Pb$_2$TiMnO$_6$ (P4/mmm, tetragonal); DFT (r2SCAN); theoretical E$_{gap}$ 0.0 eV
K2PtI6 (Fm-3m); AM05; theoretical E$_{gap}$ 0.2 eV; vs measured: K2PtI6 (P4/mnc): band gap = 1.36 eV (powder)
Pt$_3$PdGe$_4$ (Pm, monoclinic), +1% uniaxial strain along [010]; DFT (r2SCAN); theoretical E$_{gap}$ 0.0 eV
Si$_2$GeN$_4$ (P2$_1$/m, monoclinic); DFT (PBE); theoretical E$_{gap}$ 3.5 eV
BaSr$_2$Zr$_3$O$_9$ (P$\bar{3}$m1, trigonal), on the lattice of BaSr2Ti3O9; DFT (PBEsol); theoretical E$_{gap}$ 3.4 eV
Y$_2$In$_3$N$_5$ (Immm, orthorhombic), on the lattice of Y2Sc3N5; WC; theoretical E$_{gap}$ 0.5 eV
Li$_3$As (P6/mmm, hexagonal); r2SCAN+rVV10; theoretical E$_{gap}$ 1.2 eV
BiTeCl (P6$_3$mc, hexagonal), +1.5% uniaxial strain along [0001]; GW (G0W0@PBE); theoretical E$_{gap}$ 1.9 eV; vs measured: unstrained BiTeCl (polar hexagonal layered, P63mc): band gap = 0.7 eV (optical spectroscopy)